Computed values

CdHgSTe [P3m1], (11-20) surface, 8.7 Å film by DFT (PBE) => electron affinity 4.2 eV
tetragonal As2 Pd2 Sr1 [#139], yttrium replacing strontium, substituted fraction x = 1/5 by DFT (PBEsol) => DOS near E$_{F}$ (about ±0.4 eV) 0.394 states/eV per atom
rhombohedral Mg1 O2 Zn1 [#166] by r2SCAN meta-GGA => atomic volume 10 Å³/atom
monoclinic Pt2 S1 Se1 Te2 [#6], neutral sulfur monovacancy, supercell size: 24 atoms by rev-vdW-DF2 => DOS near E$_{F}$ (about ±0.4 eV) 0.374 states/eV per atom
orthorhombic Cu1 Mg2 [#70] by DFT (PBEsol) => DOS near E$_{F}$ (about ±0.4 eV) 0.335 states/eV per atom
monoclinic Al2 In3 N6 Sc1 [#8] by r2SCAN meta-GGA => mean bond length at the In site for 4-fold coordination 2.145 Å
Mo1 S4 Ta1, two-dimensional (2D) nanosheet by DFT (PBEsol) => calculated E$_{gap}$ 0.0 eV
marcasite-type nickel diantimonide by DFT (PBE) => cell length a 5.221 Å, unit-cell edge length b 6.369 Å, c-axis length 3.896 Å, calculated density 7.748 g/cm3, average nearest-neighbor distance ⟨d$_{NN}$⟩ 2.557 Å, shortest nearest-neighbor distance 2.557 Å; vs lab value: a = 5.184, b = 6.318, c = 3.481 Å (diffraction, on the paper's own axes), density 8.01 g/cm³ (marcasite, 298 K)